{"formula": "Mn3As2", "sg": "Ibam, No. 72", "xc": "r2SCAN", "magnetic moment per atom [μ_B/atom]": 0.0, "experiment": "Mn3As2 (C2/m): net moment = 0.198 μB/atom (in a field of 10 kOe, at a low temperature, by magnetometry, on a powder)"}